Crystal; Space group; experimental value; Theory; Result
CsGaSe3; P21/c; volume = 32.34 Å³/atom (diffraction); DFT-PBE; cell volume per atom 35.8 A^3/atom
BaHB2O4(OH); P1, #1; -; DFT-r2SCAN; ΔEf -2.29 eV per atom
RbNiAlF7; P4mm, #99; -; DFT-r2SCAN; "max. atomic moment 0.98 Bohr magnetons; saturation magnetization 0.09 T; modulus of the electron spin polarization P(EF) 100 %; FM stabilisation energy against the most favourable competing order -0.1 meV per magnetic atom"
LiVF3; Fddd, #70; -; r2SCAN+rVV10; ΔEf -3.04 eV per atom